DFT results

Task: estimate the r2SCAN+rVV10 result for C22H22N4 (P-1, No. 2).
Answer: volume 9 Å³/atom
As measured, it has a volume of 9.10 Å³/atom (100 K, diffraction).

Task: estimate the r2SCAN shifted to the HSE06 gap result for K2U7O22 (Pbam, No. 55).
Answer: refractive index at long wavelengths 2.01, electronic permittivity 4.04, refractive index at 589 nm 2.07, birefringence at long wavelengths 0.051, birefringence at 589 nm 0.048 and Abbe number 21

Task: estimate the r2SCAN+U result for Cu2(SeO3)2·H2O (P2_1/c, No. 14).
Answer: nearest neighbours (H–O) 0.98 Å, nearest neighbours (Se–O) 1.69 Å and nearest neighbours (Cu–O) 1.93 Å

Task: estimate the r2SCAN result for NiGa2Al6 (Immm).
Answer: elastic constant (C11) 162 GPa, elastic constant (C12) 71.3 GPa, elastic constant (C13) 40.5 GPa, elastic constant (C22) 122 GPa, elastic constant (C23) 63.4 GPa and elastic constant (C33) 153 GPa

Task: estimate the r2SCAN result for Y4ZrAl5 (P4/mmm, No. 123).
Answer: electrons per atom (filled shells, Y 4d) 2.2, band centre from the Fermi level (filled shells, Y 4d) -2.16 eV, electrons per atom (filled shells, Zr 4d) 3.3, band centre from the Fermi level (filled shells, Zr 4d) -1.90 eV, electrons per atom (filled shells, Al 3p) 2.2 and band centre from the Fermi level (filled shells, Al 3p) -2.39 eV

Q: What does r2SCAN give for PtGeSb (P2_1/c, No. 14)?
A: The states at the Fermi level per eV per atom of its element (Pt 5d) is 0.010, the states at the Fermi level per eV per atom of its element (Ge 4s) is 0.004, the states at the Fermi level per eV per atom of its element (Ge 4p) is 0.017, the states at the Fermi level per eV per atom of its element (Sb 5s) is 0.004 and the states at the Fermi level per eV per atom of its element (Sb 5p) is 0.019.

Task: estimate the r2SCAN+U result for Rb4CuSi2O7 (P-1, No. 2).
Answer: nearest neighbours (Si–O) 1.60 Å, nearest neighbours (Cu–O) 1.96 Å and nearest neighbours (Rb–O) 2.79 Å

Task: estimate the r2SCAN+rVV10 result for CaLa2SnO (P4/mmm, No. 123).
Answer: colour CIELAB (L*) 69, colour CIELAB (a*) 0.00, colour CIELAB (b*) -5 and colour CIELAB (C*) 5

Q: What does r2SCAN give for Ni4Pt7 (P-1, No. 2)?
A: The plasma frequency is 4.19 eV, the rms Fermi velocity is 3.37 ×10⁵ m/s, the resistivity times mean free path is 11.6 ×10⁻¹⁶ Ω m², the lowest plasma frequency is 3.91 eV, the highest plasma frequency is 4.38 eV and the resistivity times mean free path along best axis is 10.7 ×10⁻¹⁶ Ω m².

Task: estimate the r2SCAN result for IrPdAl2 (Fm-3m, No. 225).
Answer: colour CIELAB (L*) 76, colour CIELAB (a*) 9, colour CIELAB (b*) 18 and colour CIELAB (C*) 20

Q: What does r2SCAN give for NaRa2IrO6 (Fm-3m, No. 225)?
A: The formation energy is -1.9 eV/atom.

Q: What does r2SCAN give for Sc4InN2S (P-6m2, No. 187)?
A: The interband ε2 (3 eV) is 8.3 and the interband ε2 (5 eV) is 7.1.